Calculated properties

GGA-PBEsol gives YAuOS (P3m1) (remark: doubtful: the gap is so narrow that the bands may be inverted) a harmonic mean of the directional hole effective masses of 1.070 m₀.
LDA gives Hf₂Nb₂CrN₅ (I4/mmm) ((001)-plane biaxial strain: -2.4%) a computed band gap E_g of 0.00 eV.
GGA-PBEsol predicts that BTaO4 (I41/amd) has a lowest q = 0 optical phonon frequency ν_opt (minus sign if imaginary) of 152.7 1/cm, an average high-frequency dielectric constant of 5.190, a static refractive index n(0) averaged over directions of 2.278 and an extraordinary minus ordinary refractive index of -0.007.
vdW-DF-C09 predicts that CdSb (Pbca) ((001)-plane biaxial strain: +0.5%) has an E_strain of 0.327 meV per atom and a direction-averaged in-plane stress σ_ip (positive for tension) of 0.353 GPa.
PET-MAD-S 1.6+D3(BJ) (machine-learned potential) predicts that KNaGeF₆ (F4̄3m) ((001)-plane biaxial strain: -0.5%) has a lowest q = 0 optical phonon frequency ν_opt (minus sign if imaginary) of 35.65 1/cm.
r2SCAN+rVV10 gives Sn₂WMoSe₈ (Imm2) (-2.4% strain applied along the [001] axis) an electronic density of states near the Fermi level (within about 0.4 eV) of 0.207 states/eV per atom, an E_strain of 5.408 meV per atom and a uniaxial tensile stress (negative in compression) of -2.955 GPa.
As measured, unstrained BaTiO3 (Pm-3m) has a volume of 13.14 Å³/atom (298 K, diffraction). rSCAN gives cubic BaTiO₃ ((111)-plane biaxial strain: +1.2%) an atomic volume of 13.1 Å^3/atom.
EAM (force field) gives CoPt₂Cu (R3m) an elastic stiffness constant C44 of 53.99 GPa, a ν_H of 0.360, an isotropic aggregate V_P of 4.110 km/s, a polycrystalline shear wave velocity of 1.921 km/s and an elastic Debye temperature θ_D of 272.2 K.
rVV10 predicts that GeSn₂ZnO₄ (P4/nmm) has a density of 5.593 g/cc, a mean nearest-neighbour distance of 2.135 Å, a unit cell dimension a of 3.857 Å, a c lattice constant of 17.54 Å and an average Ge-site bond length (4 nearest neighbors) of 2.165 Å.
Experimentally, unstrained Na3SbS4 (P-421c) has a volume of 23.39 Å³/atom (diffraction). GGA-PBEsol predicts that Na3SbS4 (I-43m) (-1% uniaxial strain along [111]) has an atomic volume of 22.4 Å^3/atom.
GGA-PBEsol predicts that D0a TaNi₃ (+0.5% strain applied along the [001] axis) has an electronic density of states near the Fermi level (within about 0.2 eV) of 0.633 states/eV per atom.
MACE-MPA-0 (machine-learned potential) gives Si5C4Ge (I-4m2) (+1% uniaxial strain along [001]) an atomic volume of 12.2 Å^3/atom.